Calculated properties

| Formula | Symmetry | Case | experiment | Functional | Remark | Result |
|---|---|---|---|---|---|---|
| PdNi | No. 166 | (11-20)-oriented surface, 5.4 Å film | - | PET-OMat-S (machine-learned potential) | - | surface energy per unit area 1.77 J/m^2 |
| Ta3Nb2VN6 | No. 143 | neutral niobium monovacancy (v_Nb) (3-fold site), 36-atom cell | - | GGA-PBE | - | average outward displacement of the defect's nearest neighbors 0.030 angstrom; maximum host-atom displacement 0.036 angstrom |
| W2MoSi6 | C2/m | (100) surface, 11.8 Å film | - | GGA-PBE | - | surface energy per unit area 2.40 J/m^2 |
| PbF2 | P41212 | (001) surface, 12.1 Å film | - | r²SCAN | - | surface energy per unit area 0.35 J/m^2 |
| Si4C3Ge | No. 186 | neutral silicon-on-carbon antisite defect (SiC), 32-atom cell, from the pure elements | - | PBE+D3(BJ) | doubtful: it includes the strain energy of another functional's geometry | E_f 1.61 eV |
| ordered Mg0.8Cd0.2O | No. 71 | (010)-oriented surface, 8.8 Å film | - | GGA-PBE | - | surface energy per unit area 0.69 J/m^2 |
| CrNbSe4 | - | ultrathin sheet | - | GGA-PBEsol | - | workfunction 5.08 eV |
| ordered Sn0.25Si0.75C | No. 160 | (11-20)-oriented surface, 8.1 Å film | - | r²SCAN | doubtful: it includes the strain energy of another functional's geometry | surface energy per unit area 2.32 J/m^2 |
| MnVO4 | No. 65 | (100)-oriented surface, 6.3 Å film | - | MACE-MPA-0 (machine-learned potential) | - | surface energy per unit area 0.74 J/m^2 |
| In2GaP2As | Imm2 | (010) surface, 12.2 Å film | - | HSE06@PBE | - | calculated bandgap 1.69 eV |
| HfSnO4 | No. 65 | - | - | rSCAN | doubtful: it includes the strain energy of another functional's geometry | formation energy -2.94 eV per atom |
| In3Al2GaS3Se3 | No. 8 | - | - | PET-OMat-S+D3(BJ) (machine-learned potential) | - | mean atomic volume 25.1 A^3/atom |
| Al3Ag | Pm-3m | (111) surface, 4.7 Å film | - | RPBE | - | workfunction 3.97 eV |
| Y2Sc3N5 | No. 12 | neutral nitrogen-on-scandium antisite defect (NSc) (site 2 of 2), 30-atom cell | - | HSE06 | - | calculated widest gap in the density of states around EF 1.222 eV; calculated highest occupied to lowest unoccupied eigenvalue gap 1.222 eV |
| LuFeGaO4 | No. 160 | - | - | GGA-PBE | - | maximum local spin moment 3.567 μ_B |
| CsNC | No. 38 | (010)-oriented surface, 14.4 Å film | - | LDA | - | E_vac − E_CBM 1.78 eV |
| ordered Cd0.8Hg0.2Te | No. 8 | antimony dopant on a cadmium site (SbCd) (site 4 of 4), 1 in 12 | - | r2SCAN+rVV10 | doubtful: the moment doesn't fit the electron count, so bands are partly filled on this k-mesh | total spin moment per cell 0.778 μ_B; maximum local spin moment 0.209 μ_B |
| cubic strontium titanium trioxide | No. 221 | zirconium dopant on a titanium site (ZrTi), 1 in 7 | undoped SrTiO3 (Pm-3m): band gap = 3.2 eV (powder, photoelectrochemical photocurrent spectrum) | MS2 | - | calculated widest gap in the density of states around EF 2.396 eV; calculated highest occupied to lowest unoccupied eigenvalue gap 2.396 eV |
| Sb4Se3Te3 | P-1 | P substituting for Se (6-fold site), 1 in 9 | - | PBE+D3(BJ) | doubtful | ΔE_sub 1.05 eV |
| Ni3Ga | - | (111) thin film, about 8 Å thick, with Si for the outermost Ga | - | GGA-PBEsol | - | calculated bandgap 0.00 eV |
| MnCuCdAl | No. 99 | (110)-oriented surface, 4.0 Å film | - | LDA | - | workfunction 4.52 eV |
| ordered Mg2Sn0.5Si0.5O4 | No. 216 | - | - | GGA-PBE | - | mean atomic volume 10.9 A^3/atom |
| ordered Ga0.75Al0.25As | No. 8 | (010)-oriented surface, 8.2 Å film | - | GGA-PBE | - | surface energy per unit area 0.59 J/m^2 |
| LaPtGa | No. 189 | - | - | r²SCAN | - | mean atomic volume 21.7 A^3/atom |